DFT results

Crystal	Symmetry	Case	Theory	Remark	Result	lab value
monoclinic LiH4BiO4	P2/m	-	PBE+D3(BJ)	-	ρ_calc 4.801 g/cm3; average nearest-neighbor distance 1.226 Å; lattice parameter a 4.654 Å; cell parameter along the b axis 3.625 Å; unit-cell edge length c 5.824 Å; conventional unit cell angle β 91.39 °	-
cubic SrHfO3	Pm-3m	-	GGA-PBEsol	-	ρ_calc 7.564 g/cm3; average nearest-neighbor distance 2.220 Å; lattice parameter a 4.101 Å; average distance from the Hf site to its 6 nearest neighbors 2.050 Å	a = 4.08 Å (perovskite, cubic perovskite cell); SrHfO3 (perovskite): density = 7.74 g/cm³ (from unit-cell volume)
orthorhombic Au4NiIn2Sn	Pmm2	-	GGA-PBEsol	-	ρ_calc 13.04 g/cm3; average nearest-neighbor distance 2.724 Å; lattice parameter a 3.378 Å; cell parameter along the b axis 4.306 Å; unit-cell edge length c 10.46 Å; average distance from the Ni site to its 7 nearest neighbors 2.754 Å	-
orthorhombic Cd2SeSO8	Amm2	-	GGA-PBEsol	-	ρ_calc 4.658 g/cm3; average nearest-neighbor distance 1.685 Å; lattice parameter a 7.203 Å; cell parameter along the b axis 5.497 Å; unit-cell edge length c 8.351 Å; average distance from the Cd site to its 6 nearest neighbors 2.300 Å	-
Si5C3	P-43m	-	GGA-PBEsol	-	ρ_calc 2.935 g/cm3; average nearest-neighbor distance 1.986 Å; lattice parameter a 4.639 Å; average distance from the Si site to its 4 nearest neighbors 2.047 Å	-
trigonal NbSiC2	P3m1	-	GGA-PBE	-	ρ_calc 4.852 g/cm3; average nearest-neighbor distance 1.973 Å; lattice parameter a 3.233 Å; unit-cell edge length c 10.97 Å; average distance from the Nb site to its 4 nearest neighbors 2.076 Å	-
rhombohedral NaLiTa2O6	R3	-	GGA-PBEsol	-	ρ_calc 7.149 g/cm3; average nearest-neighbor distance 1.992 Å; lattice parameter a 5.345 Å; unit-cell edge length c 13.74 Å; average distance from the Ta site to its 6 nearest neighbors 1.988 Å	-
cubic Na2O	Pn-3m	-	GGA-PBEsol	-	ρ_calc 1.636 g/cm3; average nearest-neighbor distance 2.170 Å; lattice parameter a 5.011 Å; average distance from the Na site to its 2 nearest neighbors 2.170 Å	Na2O (fluorite, Fm-3m): density = 2.39 g/cm³ (X-ray)
cubic SrCaHfPbO6	F-43m	-	r²SCAN	-	ρ_calc 7.094 g/cm3; average nearest-neighbor distance 2.221 Å; lattice parameter a 8.294 Å; average distance from the Pb site to its 6 nearest neighbors 2.114 Å	-
spinel MgRh2O4	Fd-3m	-	GGA-PBEsol	-	ρ_calc 6.282 g/cm3; average nearest-neighbor distance 2.019 Å; lattice parameter a 8.536 Å; average distance from the Mg site to its 4 nearest neighbors 2.008 Å	a = 8.527 Å (spinel)
orthorhombic TiV2NbS8	Cmm2	-	GGA-PBEsol	-	ρ_calc 3.808 g/cm3; average nearest-neighbor distance 2.304 Å; lattice parameter a 8.178 Å; cell parameter along the b axis 8.220 Å; unit-cell edge length c 6.476 Å; average distance from the S site to its 3 nearest neighbors 2.362 Å	-
TaCoW2	F-43m	+2% biaxial strain in the (001) plane	GGA-PBEsol	not the ground state	ρ_calc 16.57 g/cm3; average nearest-neighbor distance 2.705 Å; d_min(W–first shell) 2.705 Å; maximum distance from W to its first-shell neighbors 2.705 Å; ε⊥ (normal to the (001) plane) -2.142 %	-
spinel CdAl2O4	-	-	GGA-PBE	-	ρ_calc 5.025 g/cm3; average nearest-neighbor distance 1.986 Å; lattice parameter a 8.476 Å; average distance from the Cd site to its 4 nearest neighbors 2.135 Å	-
trigonal WTiSSe3	P3m1	-	PBE+D3(BJ)	-	ρ_calc 7.034 g/cm3; average nearest-neighbor distance 2.498 Å; lattice parameter a 3.322 Å; unit-cell edge length c 12.37 Å; average distance from the Ti site to its 6 nearest neighbors 2.481 Å	-
Ti2W2CN	I-4m2	-	GGA-PBEsol	-	ρ_calc 10.97 g/cm3; average nearest-neighbor distance 2.031 Å; lattice parameter a 4.205 Å; unit-cell edge length c 8.381 Å; average distance from the W site to its 3 nearest neighbors 2.070 Å	-
hexagonal Cr3Te2Se	P-6m2	-	GGA-PBEsol	-	ρ_calc 6.492 g/cm3; average nearest-neighbor distance 2.724 Å; lattice parameter a 3.805 Å; unit-cell edge length c 9.999 Å; mean first-shell distance ⟨R⟩ for the Cr site 2.760 Å	-
tetragonal RbCuGaN2	P-4m2	-	GGA-PBE	-	ρ_calc 4.571 g/cm3; average nearest-neighbor distance 2.240 Å; lattice parameter a 3.746 Å; unit-cell edge length c 6.390 Å; average distance from the Ga site to its 4 nearest neighbors 2.044 Å	-
tetragonal Ba2NbSnO6	P4/mmm	-	GGA-PBEsol	-	ρ_calc 6.756 g/cm3; average nearest-neighbor distance 2.212 Å; lattice parameter a 4.148 Å; unit-cell edge length c 8.318 Å; average distance from the Nb site to its 4 nearest neighbors 2.017 Å	-
trigonal GeV7C7Sn	P3m1	-	GGA-PBEsol	-	ρ_calc 5.320 g/cm3; average nearest-neighbor distance 1.985 Å; lattice parameter a 3.343 Å; unit-cell edge length c 20.39 Å; mean first-shell distance ⟨R⟩ for the V site 1.969 Å	-
AlSr2VO6	P4/mmm	-	GGA-PBE	-	ρ_calc 5.104 g/cm3; average nearest-neighbor distance 2.043 Å; lattice parameter a 3.838 Å; unit-cell edge length c 7.711 Å; average distance from the Al site to its 6 nearest neighbors 1.948 Å	-
tetragonal Pr2CuO4	I4/mmm	-	DFT-LDA	-	ρ_calc 7.827 g/cm3; average nearest-neighbor distance 2.138 Å; lattice parameter a 3.870 Å; unit-cell edge length c 11.60 Å; average distance from the Pr site to its 4 nearest neighbors 2.291 Å	a = 3.961, c = 12.22 Å (298 K, powder XRD)
orthorhombic HgSnSeTe	Ima2	-	r²SCAN	-	ρ_calc 7.335 g/cm3; average nearest-neighbor distance 2.846 Å; lattice parameter a 7.208 Å; cell parameter along the b axis 7.768 Å; unit-cell edge length c 8.505 Å; average distance from the Hg site to its 4 nearest neighbors 2.838 Å	-
sc As	-	-	GGA-PBE	-	ρ_calc 6.081 g/cm3; average nearest-neighbor distance 2.735 Å; lattice parameter a 2.735 Å; average distance from the As site to its 6 nearest neighbors 2.735 Å	As (grey, R-3m): density = 5.73 g/cm³ (293 K)
tetragonal RhCuAl4	P4/mmm	-	GGA-PBEsol	-	ρ_calc 4.644 g/cm3; average nearest-neighbor distance 2.521 Å; lattice parameter a 4.246 Å; unit-cell edge length c 5.441 Å; average distance from the Rh site to its 10 nearest neighbors 2.561 Å	-